1. Ti3Ni5Al2 (space group P4/mmm): SevenNet-0 (machine-learned potential) Hill shear modulus 18.51 GPa, polycrystalline Young's modulus (Hill) 53.37 GPa, C11 152.6 GPa, C12 147.6 GPa, C13 163.8 GPa, C33 204.8 GPa
2. LiCuGa2Se2S2 (space group C2): PET-OMAD-S+D3(BJ) (machine-learned potential) Hill shear modulus 24.73 GPa, polycrystalline Young's modulus (Hill) 65.53 GPa, ν_VRH 0.325, polycrystalline longitudinal sound velocity 4.568 km/s, polycrystalline shear wave velocity 2.326 km/s, elastic Debye temperature θ_D 287.7 K
3. tetragonal BiHfSc (space group I4/mmm, #139): PET-OMAD-S (machine-learned potential) Hill shear modulus 34.96 GPa, polycrystalline Young's modulus (Hill) 91.60 GPa, C11 113.4 GPa, C12 73.12 GPa, C13 50.41 GPa, C33 150.1 GPa
4. Na3Eu3Sb2Bi (space group P-62m): PET-OMat-S (machine-learned potential) Hill shear modulus 18.01 GPa, polycrystalline Young's modulus (Hill) 44.64 GPa, C11 44.50 GPa, C12 19.03 GPa, C13 17.92 GPa, C33 60.13 GPa
5. hexagonal CN2Zn (space group P6_3/mmc, #194): r2SCAN Hill shear modulus 30.37 GPa, polycrystalline Young's modulus (Hill) 84.28 GPa, C11 159.9 GPa, C12 73.34 GPa, C13 83.77 GPa
6. rhombohedral Ag3Cs2FrSb2 (space group R-3m, #166): PET-MAD-S 1.6 (machine-learned potential) Hill shear modulus 6.07 GPa, polycrystalline Young's modulus (Hill) 16.25 GPa, C11 26.52 GPa, C12 12.15 GPa, C13 10.94 GPa, C33 30.95 GPa
7. fergusonite LuNbO4 (space group C2/c): PET-OMat-S (machine-learned potential) Hill shear modulus 59.27 GPa, polycrystalline Young's modulus (Hill) 156.8 GPa, ν_VRH 0.323, polycrystalline longitudinal sound velocity 5.470 km/s, polycrystalline shear wave velocity 2.796 km/s, elastic Debye temperature θ_D 406.0 K
8. NaScSe2 (space group P63/mmc): PET-OMAD-S (machine-learned potential) Hill shear modulus 22.78 GPa, polycrystalline Young's modulus (Hill) 58.60 GPa, C11 88.20 GPa, C12 28.82 GPa, C13 26.12 GPa, C33 74.78 GPa
9. tetragonal Mo4TaW4 (space group I4/mmm, #139): EAM (force field) Hill shear modulus 127.8 GPa, polycrystalline Young's modulus (Hill) 331.6 GPa, C11 444.4 GPa, C12 190.7 GPa, C13 186.8 GPa, C33 443.9 GPa
10. Ba3La6CoIr2 (space group P-31m): MACE-MPA-0 (machine-learned potential) Hill shear modulus 10.58 GPa, polycrystalline Young's modulus (Hill) 27.65 GPa, C11 48.28 GPa, C12 22.35 GPa, C13 13.53 GPa, C33 29.69 GPa
11. trigonal BiIn2NiPd (space group P3m1, #156): PET-OMat-S (machine-learned potential) Hill shear modulus 18.31 GPa, polycrystalline Young's modulus (Hill) 50.68 GPa, C11 107.0 GPa, C12 65.73 GPa, C13 63.35 GPa, C33 74.64 GPa
12. tetragonal Co2Fe9Ni (space group P4/mmm, #123): SevenNet-0 (machine-learned potential) Hill shear modulus 45.75 GPa, polycrystalline Young's modulus (Hill) 127.8 GPa, C11 327.7 GPa, C12 106.9 GPa, C13 194.2 GPa, C33 215.3 GPa
13. orthorhombic AtNTi (space group Pmmn, #59): rev-vdW-DF2 Hill shear modulus 30.14 GPa, polycrystalline Young's modulus (Hill) 73.71 GPa, ν_VRH 0.223
14. hexagonal H3KPt (space group P6_3/mmc, #194): PET-OMat-S (machine-learned potential) Hill shear modulus 14.09 GPa, polycrystalline Young's modulus (Hill) 36.40 GPa, C11 30.60 GPa, C12 12.59 GPa, C13 5.52 GPa, C33 229.7 GPa
15. monoclinic Ni6Pd2Pt (space group C2/m, #12): PET-OMat-S (machine-learned potential) Hill shear modulus 70.93 GPa, polycrystalline Young's modulus (Hill) 189.7 GPa, ν_VRH 0.337, polycrystalline longitudinal sound velocity 5.067 km/s, polycrystalline shear wave velocity 2.511 km/s, elastic Debye temperature θ_D 361.9 K
16. hexagonal CGaLi (space group P6_3/mmc, #194): PET-OMAD-S (machine-learned potential) Hill shear modulus 45.46 GPa, polycrystalline Young's modulus (Hill) 114.9 GPa, C11 278.5 GPa, C12 148.7 GPa, C13 -2.27 GPa, C33 83.31 GPa
17. Mn4RhPt (space group F-43m): PET-OMat-S (machine-learned potential) (remark: not the ground state) Hill shear modulus 85.19 GPa, polycrystalline Young's modulus (Hill) 221.2 GPa, C11 277.3 GPa, C12 135.7 GPa, C44 96.41 GPa, ν_VRH 0.298
18. tetragonal Mg3Pt12W (space group P4/mmm, #123): SevenNet-l3i5 (machine-learned potential) Hill shear modulus 70.92 GPa, polycrystalline Young's modulus (Hill) 191.5 GPa, C11 287.4 GPa, C12 179.2 GPa, C13 177.6 GPa, C33 271.1 GPa
19. cubic Cd3Tm (space group Pm-3m, #221): SevenNet-l3i5 (machine-learned potential) Hill shear modulus 18.51 GPa, polycrystalline Young's modulus (Hill) 50.16 GPa, C11 72.36 GPa, C12 50.16 GPa, C44 26.09 GPa, ν_VRH 0.355
20. orthorhombic AlIn3P2Sb2 (space group Amm2, #38): PBEsol Hill shear modulus 26.21 GPa, polycrystalline Young's modulus (Hill) 67.95 GPa, ν_VRH 0.296, hardness (Vickers, empirical estimate) 3.958 GPa, polycrystalline longitudinal sound velocity 4.275 km/s, polycrystalline shear wave velocity 2.300 km/s
21. cubic F6HgMgRb2 (space group Fm-3m, #225): PBEsol Hill shear modulus 23.18 GPa, polycrystalline Young's modulus (Hill) 62.03 GPa, C11 102.4 GPa, C12 44.51 GPa, C44 19.97 GPa
22. triclinic C16H10ZnN4O2 (space group P-1, #2): rVV10 Hill shear modulus 5.37 GPa, polycrystalline Young's modulus (Hill) 14.69 GPa, ν_VRH 0.369
23. orthorhombic CaCu2O3 (space group Cmmm, #65): MACE-MPA-0 (machine-learned potential) Hill shear modulus 45.68 GPa, polycrystalline Young's modulus (Hill) 119.2 GPa, ν_VRH 0.305, polycrystalline longitudinal sound velocity 5.774 km/s, polycrystalline shear wave velocity 3.060 km/s, elastic Debye temperature θ_D 442.2 K
24. tetragonal Au6MnTi (space group P4/mmm, #123): MACE-MPA-0 (machine-learned potential) Hill shear modulus 23.75 GPa, polycrystalline Young's modulus (Hill) 67.06 GPa, C11 147.1 GPa, C12 109.1 GPa, C13 120.8 GPa, C33 145.0 GPa
25. trigonal C5Si2Ti2V (space group P3m1, #156), lattice parameters set to NbTi2Si2C5 values: MACE-MPA-0 (machine-learned potential) Hill shear modulus 68.44 GPa, polycrystalline Young's modulus (Hill) 174.5 GPa, C11 268.3 GPa, C12 103.8 GPa, C13 64.01 GPa, C33 189.8 GPa
26. tetragonal GeLi2MgS4 (space group I-42m, #121): r2SCAN Hill shear modulus 20.06 GPa, polycrystalline Young's modulus (Hill) 52.35 GPa, C11 66.34 GPa, C12 43.74 GPa, C13 33.59 GPa
27. Li2O (space group Fm-3m): optB88-vdW Hill shear modulus 70.84 GPa, polycrystalline Young's modulus (Hill) 165.2 GPa, C11 205.1 GPa, C12 21.25 GPa, C44 59.46 GPa; vs experimental value: Young's modulus = 140 GPa (ceramic), C11 = 202 GPa (300 K, inelastic neutron scattering), C12 = 25 GPa, C44 = 67 GPa
28. triclinic La2NaSSe3Tl (space group P1, #1): PET-MAD-S 1.6 (machine-learned potential) Hill shear modulus 19.23 GPa, polycrystalline Young's modulus (Hill) 48.88 GPa, highest zone-center phonon frequency of the computed cell 208.0 cm⁻¹, energy relative to the Pm ordering 3.768 meV per atom, ν_VRH 0.271, polycrystalline longitudinal sound velocity 3.380 km/s
29. rhombohedral BiCd2GaO6 (space group R3, #146): PBEsol Hill shear modulus 59.30 GPa, polycrystalline Young's modulus (Hill) 156.5 GPa, C11 266.8 GPa, C12 135.4 GPa, C13 93.81 GPa, C33 172.5 GPa
30. CdHg2Zn2Se5 (space group R3m): Stillinger-Weber (force field) Hill shear modulus 24.66 GPa, polycrystalline Young's modulus (Hill) 64.83 GPa, C11 100.3 GPa, C12 44.41 GPa, C13 36.92 GPa, C33 88.73 GPa
31. monoclinic Al4In2N3P3 (space group Cm, #8): MACE-MPA-0 (machine-learned potential) Hill shear modulus 35.19 GPa, polycrystalline Young's modulus (Hill) 94.67 GPa, ν_VRH 0.345, polycrystalline longitudinal sound velocity 6.146 km/s, polycrystalline shear wave velocity 2.988 km/s, elastic Debye temperature θ_D 391.9 K
32. cubic Cu7V (space group Fm-3m, #225): MACE-MPA-0 (machine-learned potential) Hill shear modulus 50.75 GPa, polycrystalline Young's modulus (Hill) 134.8 GPa, C11 162.3 GPa, C12 115.3 GPa, C44 84.39 GPa, ν_VRH 0.328